Computed values

Na7 O6 P1 (No. 33) by DFT-PBEsol => volume 13.6 Å³/atom
Al1 Be1 F5 (No. 62), (102)-oriented surface by DFT-r2SCAN => surface energy 0.85 J/m2
Ti3TaN4 (Pm-3m) by DFT-r2SCAN => bulk modulus 313 GPa
Al1 B2 Mo2 (No. 127), (201)-oriented surface by DFT-r2SCAN => work function 4.53 eV
α-Fe₂O₃ (No. 167) by DFT-PBEsol => volume 9.5 Å³/atom [lab value: volume 10.06 Å³/atom (diffraction)]
Ac1 Ge1 Ru1 (No. 129) by DFT-r2SCAN => volume 24.0 Å³/atom
Hf1 Mg1 Pt5 (No. 123) by DFT-r2SCAN => formation energy -0.79 eV/atom
La2 Pd17 Sr5 (No. 164) by DFT-r2SCAN => shear modulus 36 GPa, Young's modulus 96 GPa
As2 Cs4 Mg3 S2 (No. 3) by HSE06+D3 => volume 29.6 Å³/atom
Al1 Hf3 Li1 Ni1 Pd2 Sn2 (No. 44) by DFT-r2SCAN => shear modulus 72 GPa, Young's modulus 184 GPa
Te1 Zr1 (No. 187) by r2SCAN+rVV10 => bulk modulus 104 GPa
Bi1 H2 Li1 O4 (No. 15), (310)-oriented surface by r2SCAN+D4 => surface energy 0.50 J/m2
Ba3Lu2H2O5 (P4/nmm) by HSEsol => magnetic moment 0.00 μB/atom
B18 Cr1 Ti8 (No. 191) by DFT-r2SCAN => density 4.60 g/cm³, energy above competing phases 10 meV/atom, cohesive energy 6.66 eV/atom, states at Fermi level 0.21 per eV per atom
V2(BF4)F6 (P1) by r2SCAN+U+rVV10 => formation energy -2.98 eV/atom
As2 Ge4 Te7 (No. 160) by rev-vdW-DF2 => formation energy -0.03 eV/atom
CaPoO3 (Pnma) by DFT-r2SCAN => magnetic moment 0.00 μB/atom
Ag4 Al5 Cu4 Ni2 (No. 139), (001)-oriented surface, NSP calculation by DFT-r2SCAN => work function 4.07 eV
O32 Pt1 Ti15 (No. 1) by DFT-r2SCAN => formation energy -3.14 eV/atom
B2 O4 Sr1 (No. 60) by DFT-r2SCAN => magnetic moment 0.00 μB/atom
As1 Ir1 Se1 (No. 29), (001)-oriented surface by r2SCAN+rVV10 (remark: may be polar) => surface energy 1.65 J/m2
Ag1 In1 S4 Zn2 (No. 121), (102)-oriented surface by DFT-r2SCAN => ionization potential 5.93 eV
Au8 Cu2 Pd5 Zr5 (No. 13) by DFT-r2SCAN => shear modulus 48 GPa, Young's modulus 132 GPa
CoMnO2 (R-3m) by r2SCAN+U => volume 10.3 Å³/atom